{"compound": "Ag", "method": "AM05", "average volume per atom [Å³ per atom]": 16.8, "observed": "volume = 17.06 Å³/atom (diffraction)"}
{"compound": "ordered Mg0.5Cd0.5S", "space_group": "R3m", "method": "DFT-PBE", "ρ [g cm⁻³]": 3.395, "mean NN distance [Å]": 2.498, "cell length a [Å]": 4.112, "unit cell dimension c [Å]": 40.25, "average of the 4 shortest interatomic distances from the S site [Å]": 2.518}
{"compound": "SnTi2Ba3O9", "space_group": "Cmmm", "system": "+1.12% shear strain between [010] and [100]", "method": "mBJ", "calculated min. direct gap [eV]": 3.170}
{"compound": "hexagonal WN", "space_group": "P-6m2", "system": "-1.6% uniaxial strain along [1-100]", "method": "SevenNet-0 (machine-learned potential)", "remark": "without LO-TO splitting", "highest optical phonon frequency at Γ [1/cm]": 309}
{"compound": "GeBi2Ga2Te7", "space_group": "P-3m1", "system": "on the lattice of GeBi2Sb2Te7", "method": "DFT-HSE06", "calculated VBM–CBM gap [eV]": 0.00}
{"compound": "Sn2Cu3Au3", "space_group": "P-6m2", "method": "DFT-PBE", "average volume per atom [Å³ per atom]": 17.7}
{"compound": "Ni2GeSi", "space_group": "P21/m", "method": "DFT-r2SCAN", "density of electronic states g(E) within roughly 0.2 eV on either side of the Fermi level [states/eV per atom]": 0.270}
{"compound": "AlInCdO4", "space_group": "R3m", "system": "+1.6% biaxial strain in the (11-20) plane", "method": "DFT-PBEsol", "average electron effective mass [m0]": 0.21}
{"compound": "Ge2BiSb3Te8", "space_group": "Pm", "system": "-2% biaxial strain in the (001) plane", "method": "rev-vdW-DF2", "cell length a [Å]": 7.308, "b [Å]": 4.208, "unit cell dimension c [Å]": 14.34, "ρ [g cm⁻³]": 6.650, "mean NN distance [Å]": 2.962, "minimum distance from Ge to its nearest neighbors [Å]": 2.815}
{"compound": "ZrHfAl4C5", "space_group": "R3m", "system": "+1% biaxial strain in the (0001) plane", "method": "DFT-r2SCAN", "cell length a [Å]": 3.361, "unit cell dimension c [Å]": 40.73, "ρ [g cm⁻³]": 5.472, "mean NN distance [Å]": 2.091, "minimum distance from Zr to its nearest neighbors [Å]": 2.373, "distance from Zr to its farthest first-shell neighbor [Å]": 2.387}
{"compound": "In2PSb", "space_group": "P-4m2", "method": "DFT-PBE", "average volume per atom [Å³ per atom]": 30.9}
{"compound": "PbHfSrBaO6", "space_group": "P4_2/mmc", "method": "DFT-HSE06", "calculated min. direct gap [eV]": 3.252}
{"compound": "AuIn2Sb2", "space_group": "P-3m1", "system": "at 0.5 GPa", "method": "DFT-PBE", "average volume per atom [Å³ per atom]": 25.5}
{"compound": "ordered In0.25Ga0.75Se", "space_group": "P3m1", "method": "GW (G0W0@PBE)", "calculated VBM–CBM gap [eV]": 1.48}
{"compound": "ordered Zr0.5Ti0.5Ta2Si6", "space_group": "P2", "method": "DFT-r2SCAN", "density of electronic states g(E) within roughly 0.4 eV on either side of the Fermi level [states/eV per atom]": 0.241}
{"compound": "TlAlPAs", "space_group": "R3m", "method": "PBEsol+D3", "wavenumber of the lowest-lying optical phonon at the Brillouin zone centre (negative if imaginary) [1/cm]": 44.60}